Simulation summary

DFT (PBEsol) predicts that Pd₅Ag₄ in I4/mmm has a mean density of states in a window of roughly ±0.2 eV centred on E_F of 0.539 states/eV per atom. DFT (PBEsol) gives Mn2B in I4/mcm (+1.5% uniaxial strain along [100]) a volume of 8.6 Å^3/atom. Experimentally, unstrained Mn2B (I4/mcm) has a volume of 9.29 Å³/atom (diffraction). r2SCAN meta-GGA predicts that Ti3Re8Al in P3m1 (+1.5% biaxial strain in the (0001) plane) has an a of 5.225 Å, a lattice parameter c of 8.255 Å, a theoretical density of 14.12 g/cc, a mean nearest-neighbour distance of 2.667 Å, a smallest first-neighbour distance of aluminum of 2.969 Å and a first-shell Al bond distance (max.) of 3.186 Å. LDA+SOC gives PtGe in P-6m2 a mean density of states in a window of roughly ±0.2 eV centred on E_F of 0.214 states/eV per atom and a Fermi-surface average of v_F of 4.450 10⁵ m/s. MACE-MPA-0 (machine-learned potential) gives VAlO₃ in P6₃/mmc (remark: without LO-TO splitting) a highest phonon wavenumber at q = 0 (without LO–TO splitting) of 575 1/cm. SG4 gives Na₂ZnF₄ in I4/mmm a harmonic average of the effective mass of holes over crystal directions of 1.223 m_e. PBEsol+DMFT gives Pt3AgNi4 in P2/m a calculated band gap of 0.00 eV. HSE06 hybrid DFT gives KBa₂BiO₅ in Immm (biaxially strained by -1.5% in the (010) plane) a calculated direct gap E_g,dir of 3.238 eV, a strain energy of 4.731 meV/atom and a mean in-plane normal stress in the tension-positive convention of -2.746 GPa. r2SCAN meta-GGA predicts that Na₂CdGeSe₂Te₂ in Fmm2 has an average electron effective mass of 0.19 m_e. DFT (PBEsol) predicts that MnPd₃Ni₄ in I4/mmm (remark: without LO-TO splitting) has a highest phonon wavenumber at q = 0 (without LO–TO splitting) of 267 1/cm. rVV10 predicts that beta-acetonitrile (C₂H₃N) (at a pressure of 4 GPa) has a calculated band gap of 5.47 eV. HSE06 hybrid DFT gives GaAlBAs₂P in P2₁ a calculated band gap of 1.32 eV. HSE06+D3(BJ) predicts that Hf₂ZrSnS₈ in P1 (at a pressure of 1 GPa) has a calculated band gap of 1.33 eV. rev-vdW-DF2 predicts that MoReS₃Se in P3m1 has a spin polarisation near the Fermi level of 9.88 % and a maximum spin magnetic moment on a single atom of 0.351 μ_B. PET-OMat-S (machine-learned potential) gives LaGa₆Al in P4/mmm a formation energy per atom of -0.30 eV atom⁻¹. MACE-MPA-0 (machine-learned potential) gives Cd2HgZnSe4 in Pm a formation energy per atom of -0.54 eV atom⁻¹.